DFT results

Formula & Symmetry & Case & Theory & Remark & Cell volume per atom [Å³ per atom] & observed \\
\hline
trigonal ZrTaSTe$_{3}$ & #156 & (0001) plane strained biaxially by +1.5% & r2SCAN+D3(BJ) & - & 27.2 & - \\
tetragonal Cs$_{2}$UO$_{4}$ & #139 & (001) plane strained biaxially by +0.75% & optB88-vdW & - & 20.8 & - \\
orthorhombic KCo$_{2}$F$_{5}$ & #74 & - & PBE+U & - & 15.2 & - \\
PbNiC2O6 & R-3m & - & r2SCAN & - & 11.5 & - \\
Zn2SnSiAs4 & I-4 & - & r2SCAN & - & 23.3 & - \\
tetragonal Au$_{5}$In$_{2}$Sn & #139 & - & PET-OMat-S (machine-learned potential) & - & 20.7 & - \\
rhombohedral LaMgGeI & #166 & - & r2SCAN+D3(BJ) & - & 31.3 & - \\
monoclinic Au$_{3}$Ni$_{4}$ & #12 & - & PET-OMat-S (machine-learned potential) & - & 13.8 & - \\
antiperovskite Ba3SnO & Pm-3m & - & PBEsol & - & 31.3 & volume = 32.34 Å³/atom (diffraction) \\
AgCu2MnSe4 & Fmm2 & - & PBEsol & - & 21.1 & - \\
LiLuO2 & I41/amd & - & PET-OMat-S (machine-learned potential) & - & 11.9 & - \\
rhombohedral Mg$_{2}$Zn$_{3}$STe$_{4}$ & #160 & - & PBEsol & - & 28.1 & - \\
C10H10O4S2 & P-1 & at 2 GPa & r2SCAN+D3(BJ) & - & 8.9 & C10H10O4S2 (P-1) at ambient pressure: volume = 10.29 Å³/atom (296 K, diffraction) \\
tetragonal Mn$_{8}$FeCoZn$_{2}$ & #139 & - & PET-OMat-S (machine-learned potential) & not the ground state & 12.1 & - \\
V3In & P4/mmm & - & HSE06 & - & 15.0 & - \\
tetragonal B$_{2}$PN & #122 & - & PET-MAD-S 1.6 (machine-learned potential) & - & 8.6 & - \\
orthorhombic MgAsP & #21 & - & r2SCAN & - & 22.8 & - \\
rhombohedral Ga$_{7}$AlN$_{2}$Sb$_{6}$ & #160 & - & r2SCAN & - & 24.4 & - \\
CrIr7 & Fm-3m & - & r2SCAN & doubtful & 14.1 & - \\
tetragonal Ga$_{5}$Sn$_{3}$ & #123 & - & optB88-vdW & - & 23.9 & - \\
LiNbO3-type MgTiO3 & R3c & +2.25% uniaxial strain along [1-100] & rigid-ion Morse (force field) & - & 10.4 & unstrained MgTiO3 (R-3): volume = 10.26 Å³/atom (diffraction) \\
cubic He & #225 & - & PET-OMat-S+D3(BJ) (machine-learned potential) & - & 11.2 & - \\
trigonal NaLiSc$_{2}$S$_{4}$ & #156 & (0001) plane strained biaxially by -3% & PET-OMAD-S (machine-learned potential) & - & 17.9 & - \\
cubic Nb$_{3}$Sn & - & - & HSE06 & - & 18.4 & volume = 18.33 Å³/atom (diffraction) \\
ScCu2Zn & Pm-3m & - & PET-OMAD-S (machine-learned potential) & - & 14.4 & - \\
monoclinic ThZrTiO$_{6}$ & #8 & - & PBEsol & - & 13.6 & - \\
cubic MgYCu$_{4}$ & #216 & - & HSE06 & - & 15.9 & - \\
trigonal S & #154 & +1% [0001] uniaxial strain & rev-vdW-DF2 & doubtful: it relaxed to a cell whose proportions differ from the given one's by over 8% & 23.9 & unstrained S (Fddd): volume = 25.52 Å³/atom (diffraction) \\
trigonal AgCu$_{2}$LaBi$_{2}$ & #164 & - & vdW-DF-C09 & - & 22.0 & - \\
rhombohedral Rb$_{2}$GeSe$_{2}$O$_{8}$ & #166 & - & r2SCAN & - & 15.5 & - \\
tetragonal WMo$_{2}$Pt$_{2}$ & #107 & - & PET-OMat-S (machine-learned potential) & - & 15.8 & - \\
T1-phase NaNbO$_{3}$ & #63 & - & PBEsol & - & 11.8 & NaNbO3 (Pbcm): volume = 11.88 Å³/atom (diffraction) \\